Benchmark for Ba2InSbSe5 (Cmc21)

### Volume
| source | value | notes |
|---|---|---|
| expt. | 29.56 Å³/atom | 153 K, diffraction |
| MACE-MPA-0 (machine-learned potential) | 31.32 Å³/atom | calculated |
| DFT-HSE06 | 30.47 Å³/atom | calculated |
| HSE06+D3 | 28.57 Å³/atom | calculated |
| DFT-PBEsol | 29.17 Å³/atom | calculated |
| DFT (LDA) | 28.19 Å³/atom | calculated |
| rVV10 | 31.12 Å³/atom | calculated |
| CHGNet 0.3.0 (machine-learned potential) | 31.55 Å³/atom | calculated |
| optB88-vdW | 30.48 Å³/atom | calculated |
| DFT-PBE | 31.02 Å³/atom | calculated |
| optB86b-vdW | 29.86 Å³/atom | calculated |
| revPBE | 32.13 Å³/atom | calculated |
| DFT-r2SCAN | 30.61 Å³/atom | calculated |
| rev-vdW-DF2 | 29.99 Å³/atom | calculated |
| BLYP | 33.43 Å³/atom | calculated |

### Band gap
| source | value | notes |
|---|---|---|
| expt. | 1.92 eV | powder |
| DFT-PBE | 0.79 eV | calculated |
| DFT-PBEsol | 0.71 eV | calculated |
| BEEF-vdW | 0.84 eV | calculated |
| r2SCAN0 | 2.37 eV | calculated |
| DFT-r2SCAN | 1.13 eV | calculated |
| r2SCAN, corrected for spin-orbit coupling | 1.12 eV | calculated |
| DFT-HSE06 | 1.48 eV | calculated |
| LAK | 1.34 eV | calculated |
| revPBE+D3 | 0.81 eV | calculated |
| DFT (LDA) | 0.65 eV | calculated |
| evGW0, on the r2SCAN+rVV10 structure | 1.85 eV | calculated |
| PBE0 | 2.13 eV | calculated |
| G0W0 from PBE, on the r2SCAN+rVV10 structure | 1.59 eV | calculated |
| G0W0 from r2SCAN, plus r2SCAN's shift by spin-orbit coupling, on the r2SCAN+rVV10 structure | 1.74 eV | calculated |